Simulation summary

With r2SCAN+rVV10, we obtain for Li$_4$Sn (I4/m) a mean atomic volume of 18 Å³ per atom.

With HSE06, we obtain for AgCdAsS$_3$ (P4$_3$22) a mean atomic volume of 21 Å³ per atom.

With r2SCAN, we obtain for Ni$_6$Ge$_2$B (P-62m) a mean atomic volume of 11 Å³ per atom.

Calculations on Tm$_8$Te (P-62m) with r2SCAN yield a mean atomic volume of 29 Å³ per atom.

Experimentally, MoNi3 (Pmmn) has a volume of 11.90 Å³/atom (diffraction). With r2SCAN, we obtain for γ-MoNi$_3$ a mean atomic volume of 12 Å³ per atom.

Experiment gives WIr (Pmma) a volume of 14.78 Å³/atom (diffraction). Calculations on WIr (Pnma) with r2SCAN yield a mean atomic volume of 15 Å³ per atom.

Calculations on Ti$_9$In$_4$C$_6$ (P-3m1) with r2SCAN yield a mean atomic volume of 14 Å³ per atom.

Calculations on Mn$_{10}$RhPd$_{33}$I$_2$ (Amm2) with r2SCAN yield a mean atomic volume of 16 Å³ per atom.

With r2SCAN, we obtain for Fe$_3$Pd$_5$Al (C2) a mean atomic volume of 14 Å³ per atom.

With r2SCAN0, we obtain for Mg16SnSi7O32 (Cm) a mean atomic volume of 10 Å³ per atom.

With r2SCAN, we obtain for La$_9$O$_9$(O$_3$)(O$_2$)$_4$ (C2/m) a mean atomic volume of 15 Å³ per atom.

Calculations on IrCu (P4/nmm) with r2SCAN yield a mean atomic volume of 13 Å³ per atom.

With r2SCAN, we obtain for chalcopyrite MnSnAs$_2$ a mean atomic volume of 26 Å³ per atom.

With r2SCAN, we obtain for NaLiLa4Co2O12 (R-3) a mean atomic volume of 12 Å³ per atom.

Calculations on PaPt$_2$Ga (Pnma) (no spin) with r2SCAN yield a mean atomic volume of 19 Å³ per atom.

Experimentally, ScVO4 (I41/amd) has a volume of 11.79 Å³/atom (296 K, diffraction). With r2SCAN, we obtain for ScVO$_4$ (C2/m) a mean atomic volume of 13 Å³ per atom.